r²SCAN+rVV10 gives neutral V(Cr) (4-fold site) in chromium(II,III) fluoride (C2/c) (28-atom cell) a calculated largest energy gap near the Fermi level of 0.329 eV and a calculated energy gap between occupied and unoccupied states of 0.236 eV.

PBE+D3 predicts that L12-ordered Au3Cu (remark: doubtful) has an average electron speed at the Fermi level of 8.342 10⁵ m/s.

PBEsol predicts that the (101) face of strontium cobalt arsenide SrCo2As2 (I4/mmm) (11.1 Å film) has an average nearest-neighbor distance of 2.428 Å, a slab thickness d between the centres of the outermost atoms of 10.08 Å and a minimum distance between any two atoms of 2.198 Å.

BLYP gives Li(Mg) in intermetallic Na4MgAu (I422) (1 in 4) a mean density of states in a window of roughly ±0.4 eV centred on E_F of 0.377 states/eV per atom.

HSE06@PBE gives the (11-20) face of magnesium cadmium telluride MgCd2Te3 (P3m1) (7.0 Å film) an electron affinity χ of 3.47 eV.

PBE predicts that Pb(Li) (next to 5 Li and 4 N) in Li16N8Nb2O (R-3) (1 in 16) has an energy of substitution of 3.52 eV.

PBE predicts that neutral B(i) in tungsten molybdenum nitride W3MoN4 (P3m1) (32-atom cell, from the pure elements) has an E_form of 0.61 eV.

r²SCAN+rVV10 predicts that Sb4Se3SI4 (Pm) (remark: doubtful: it includes the strain energy of another functional's geometry) has a formation energy from the elements of -0.50 eV/atom.

PBEsol gives the (001) face of orthorhombic strontium hafnate (Pnma) (8.6 Å film) an average nearest-neighbor distance of 2.094 Å, a slab thickness d between the centres of the outermost atoms of 7.547 Å and a minimum distance between any two atoms of 1.914 Å.

r²SCAN+D3(BJ)-ATM gives the yttrium scandium tantalum oxide YScTa2O8 (P2) (remark: doubtful: it includes the strain energy of another functional's geometry) a formation energy from the elements of -3.53 eV/atom.

r2SCAN predicts that AgCuIn4 (I422) has a unit-cell parameter a of 6.777 Å and a unit cell dimension c of 5.485 Å.

PET-OMat-S (machine-learned potential) gives the (11-20) face of intermetallic TiNi3Al2 (P-3m1) (6.1 Å film) a surface energy σ of 1.64 J m-2.

r²SCAN+rVV10 gives Ge3O16SiSn4 (Imm2) a directionally averaged hole effective mass (harmonic mean) of 1.430 m_0.

r2SCAN gives neutral H(i) in intermetallic Ta3Ti (Fm-3m) (32-atom cell) (remark: doubtful: the result may have an error that comes from the set-up or the analysis) a mean density of states in a window of roughly ±0.4 eV centred on E_F of 1.425 states/eV per atom.

MACE-MPA-0 (machine-learned potential) gives CdZnAl3GaO8 (R3m) an arithmetic mean of the Voigt and Reuss shear moduli of 71.60 GPa, a Young's modulus E in the Hill approximation of 188.2 GPa, a maximum zone-centre vibrational frequency of the computational cell of 759.8 cm⁻¹, a ΔH_mix relative to CdZnGa4O8 (F-43m) and CdZnAl4O8 (F-43m) of 4.738 meV atom⁻¹, a VRH Poisson's ratio of 0.314 and a longitudinal acoustic velocity (polycrystalline average) of 7.173 km s⁻¹.

PBE+D3(BJ) predicts that the (11-20) surface of InGaZnO4 (R3m) (8.3 Å film) has a VBM depth below vacuum of 6.10 eV.

HSE06 predicts that Zn(Co) in cobalt aluminate spinel (1 in 4) (remark: doubtful) has a calculated largest energy gap near the Fermi level of 4.996 eV. In the lab, CoAl2O4 (Fd-3m) shows a band gap of 3.9 eV (powder, nanostructure, diffuse reflectance).

RPBE predicts that NbO5Sb (Cmc21) (remark: doubtful) has a directionally averaged hole effective mass (harmonic mean) of 2.666 m_0.

MACE-MPA-0+D3(BJ) (machine-learned potential) gives the mercury aluminum indium telluride Hg2AlIn3Te8 (C2) a volume of 34.3 Å³ per atom.

PET-OMat-S (machine-learned potential) predicts that a neutral In interstitial in InGa3S6 (R3) (30-atom cell, from the pure elements) has an E_form of 0.95 eV.

PBEsol predicts that a neutral Ge vacancy (site 2 of 3) in SnGe3Si2N8 (Pm) (28-atom cell) (remark: doubtful: the moment doesn't fit the electron count, so bands are partly filled on this k-mesh) has a calculated largest energy gap near the Fermi level of 1.358 eV and a calculated energy gap between occupied and unoccupied states of 0.000 eV.

PBEsol gives a (001) film of scandium monoselenide (about 8 Å thick, with Pb for the outermost Sc) an average nearest-neighbor distance of 2.782 Å, a height difference Δz between the highest and lowest atoms of 7.729 Å and a shortest interatomic distance between a substituted site and the remainder of the film of 2.930 Å.

PBE predicts that neutral V(In) (site 2 of 4) in indium aluminum nitride In2AlN3 (P3m1) (36-atom cell) has a total magnetization of the cell of 2.999 Bohr magnetons and a maximum local spin moment of 0.499 Bohr magnetons.

PBE gives the (11-20) face of Hg2MgS2Se (P3m1) (6.4 Å film) an average nearest-neighbor distance of 2.494 Å, a slab thickness d between the centres of the outermost atoms of 4.535 Å and a minimum distance between any two atoms of 2.397 Å.

r²SCAN+rVV10 gives neutral V(C) (site 2 of 2) in C2Si3 (R-3m) (40-atom cell) a mean density of states in a window of roughly ±0.4 eV centred on E_F of 0.189 states/eV per atom.

PBEsol gives the (111) surface of In (Im-3m) (8.6 Å film) an E_vac − E_F of 3.95 eV. In the lab, In (tetragonal, In type, I4/mmm) shows a work function of 4.08 eV.

HSE06 predicts that the tin silicide SnSi3 (Cm) has a calculated E_g of 0.72 eV.

LDA predicts that the (100) face of intermetallic Ca2Au2Pb (P4/mbm) (4.0 Å film) (remark: doubtful) has a mean density of states in a window of roughly ±0.2 eV centred on E_F of 0.569 states/eV per atom.

HSE06 predicts that Sc6InN7 (C2/m) has a calculated largest energy gap near the Fermi level of 1.512 eV and a calculated energy gap between occupied and unoccupied states of 1.512 eV.

PBE+D3(BJ) predicts that the niobium tungsten rhenium sulfide NbWReS6 (Cm) has a unit-cell parameter a of 12.17 Å, a cell parameter along the b axis of 3.173 Å, a unit cell dimension c of 9.464 Å, a crystallographic density D_x of 6.923 g/cm3, an average nearest-neighbor distance of 2.400 Å and an angle between the a and c axes of the conventional cell of 120.6 °.

PBEsol gives the (100) face of HZO (P21) (10.1 Å film) a surface energy σ of 1.89 J m-2.

HSE03 gives the (10-10) face of B4 magnesium oxide (5.7 Å film) a calculated E_g of 4.14 eV. In experiments on bulk MgO (rock salt, Fm-3m), the band gap is 7.83 eV.